Simulation summary

* orthorhombic Ti2N2O(010) surface [Cmc2_1], 6.0 Å film: LDA E_vac − E_CBM 2.90 eV
* Mg4PBr5 [P-62m], (10-10) surface, 6.8 Å film: r²SCAN surface energy per unit area 0.14 J m⁻²
* rock salt NaCl(110) surface [Fm-3m], 6.0 Å film: PBE+rVV10L valence band maximum below the vacuum level 6.09 eV [experiment: NaCl (Fm-3m): ionisation energy = 9 eV]
* rhombohedral ordered Ta0.5Nb0.5C [R-3m]: PBE mean atomic volume 11.2 Å^3/atom
* TaPtSe4 [P-3m1], P substituting for Se (next to 3 Pt), 1 in 16: LDA (remark: doubtful: it includes the strain energy of another functional's geometry) substitution energy 0.44 eV
* wurtzite AgBr(11-20) surface, 4.4 Å film: PBE0+D3(BJ) calculated energy gap 4.15 eV [experiment: bulk AgBr (Fm-3m): band gap = 2.5 eV (powder, UV-vis diffuse reflectance)]
* tetragonal PbSnO2 [P4mm], neutral Sn-on-Pb antisite defect (Sn_{Pb}), 32-atom cell, from the pure elements: LDA (remark: doubtful: it includes the strain energy of another functional's geometry) ΔEf -0.21 eV
* ZrPtSi [F-43m], (110) surface, 10.7 Å film: PBEsol surface energy per unit area 2.19 J m⁻²